DFT results

DFT-PBE run on zincblende boron phosphide(110) surface [F-43m, no. 216], 16.1-Å-thick slab finished: VBM depth below vacuum = 5.5 eV
DFT (r2SCAN) run on Pb3Bi5SbTe12, 2D slab finished: VBM depth below vacuum = 5.5 eV
PET-MAD-S 1.6 (machine-learned potential) run on BaCaGa4P4 [P-3m1], (11-20) surface, 7.9 Å film finished: E_surf = 0.8 J/m^2
HSE06@PBE run on α-quartz beryllium fluoride(0001) surface [P3_121, no. 152], 8.8-Å-thick slab finished: electron affinity = 2.1 eV
PET-OMat-S+D3(BJ) (machine-learned potential) run on Al2CS [R3m], N substituting for C, under -3.6% of biaxial strain in the (0001) plane (on the ordered crystal's own axes), 1 in 7 finished: substitution energy = -2.5 eV
SevenNet-0 (machine-learned potential) run on In2GaAlN4 [I-4, no. 82], neutral gallium vacancy, 32 atoms per supercell, pure elements as reference finished: formation energy E_f = 7.5 eV
DFT (LDA) run on InAl2As2Sb [P3m1, no. 156] finished: heat of formation = -0.3 eV atom⁻¹
DFT (r2SCAN) run on hexagonal tungsten(VI) oxide [P6/mmm, no. 191], neutral oxygen vacancy (site 2 of 2), simulation box of 24 atoms finished: mean radial shift ⟨Δr⟩ of the defect's first neighbours (negative if inward) = 0.107 Å, maximum host-atom displacement Δr_max = 0.107 Å
DFT (LDA) run on Cd3Ga2SnO8 [Cm, no. 8] finished: volume = 12 Å3/atom
DFT (r2SCAN) run on ScAlN2(110) surface [P4/mmm, no. 123], 10.7-Å-thick slab finished: electron affinity = 2.0 eV
DFT-PBE run on BaFe2PAs(100) surface [I4mm, no. 107], 7.8-Å-thick slab (remark: doubtful) finished: vacuum work function = 3.8 eV
PW91 run on RhIrO4(010) surface [Cmmm, no. 65], 6.4-Å-thick slab finished: computed energy gap = 0.0 eV
DFT-PBE run on SnBi [I-4m2, no. 119] finished: volume = 32 Å3/atom
DFT-PBEsol run on Zn6MoWN8 [Pm, no. 6] finished: effective mass of electrons = 1.45 m_0
DFT-PBEsol run on In (indium) [I-43d, no. 220] finished: volume = 26 Å3/atom; vs experiment: In (I4/mmm): volume = 26.02 Å³/atom (diffraction)
DFT-PBE run on orthorhombic nickel germanide(100) surface, 13.5-Å-thick slab finished: E_surf = 1.7 J/m^2
r2SCANh run on TiSiO4 (titanium orthosilicate) [C2, no. 5], fluorine-for-oxygen substitution (site 4 of 5), 12.5% F doping finished: computed widest band gap in the vicinity of the Fermi level = 4.091 eV, computed electronic gap between occupied and empty levels = 1.116 eV, M_tot per cell = 1 μ_B, maximum spin magnetic moment on a single atom = 0.488 μ_B
DFT-PBE run on beta-cesium chloride (remark: doubtful: it includes the strain energy of another functional's geometry) finished: heat of formation = -2.0 eV atom⁻¹; vs experiment: CsCl (Pm-3m): formation enthalpy = -442.8 kJ/mol, or -2.295 eV/atom (298 K)
SCAN run on GaTe (gallium telluride) [R3m, no. 160], 2D slab, 4-layer stack (remark: doubtful) finished: electron affinity = 4.2 eV
PBE+D3(BJ) run on HfSn2S5Se [Cm, no. 8], 2D slab, layer count 1 finished: electron affinity = 5.5 eV
r2SCAN+rVV10 run on HCdOCl [P63mc], (11-20) surface, 5.5 Å film finished: VBM depth below vacuum = 7.6 eV
HSE06@PBE run on MgZn3O4(11-20) surface [P3m1, no. 156], 6.5-Å-thick slab finished: electron affinity = 3.8 eV
MS2 run on rock-salt ScBi [Fm-3m], (001) surface, 8.9 Å film finished: vacuum work function = 4.0 eV
mBJ run on MgCdTe2 [P3m1, no. 156], neutral native magnesium interstitial, simulation box of 36 atoms finished: computed widest band gap in the vicinity of the Fermi level = 1.317 eV, computed electronic gap between occupied and empty levels = 0.879 eV
hybrid DFT (HSE06) run on Mo3CrS4Se4 [P3m1, no. 156] finished: computed widest band gap in the vicinity of the Fermi level = 0.213 eV, computed electronic gap between occupied and empty levels = 0.213 eV
MACE-MPA-0 (machine-learned potential) run on Fe3CoPtNi(010) surface [Amm2, no. 38], 7.4-Å-thick slab finished: E_surf = 2.2 J/m^2
DFT (r2SCAN) run on FeCo2, (001)-oriented film, ~8 Å slab cut parallel to the {0001} planes of the hexagonal parent structure finished: density of states within about 0.2 eV of the Fermi energy = 0.824 states/eV per atom, spin polarisation near the Fermi level = -68.60 %, maximum spin magnetic moment on a single atom = 2.993 μ_B
BLYP run on half-Heusler ScPdSb [F-43m], (110) surface, 8.9 Å film finished: electron affinity = 3.5 eV
DFT-PBE run on PtNiSi2(100) surface [Pmn2_1, no. 31], 7.0-Å-thick slab finished: ⟨dNN⟩ = 2.322 Å, distance between the top and bottom atomic planes of the slab = 5.293 Å, minimum atomic pair distance r_min = 2.246 Å
DFT (r2SCAN) run on TaN (tantalum nitride) [P-3m1, no. 164], neutral oxygen in an interstitial position, simulation box of 36 atoms finished: maximum host-atom displacement Δr_max = 0.852 Å
DFT (r2SCAN) run on K2PtSi2(11-20) surface [P-3m1, no. 164], 8.6-Å-thick slab (remark: doubtful: the gap is so narrow that the bands may be crossed or inverted) finished: computed energy gap = 0.0 eV
optB88-vdW run on TiS3 (titanium trisulfide) [P2_1/m, no. 11] finished: volume = 19 Å3/atom; vs experiment: volume = 18.12 Å³/atom (293 K, diffraction)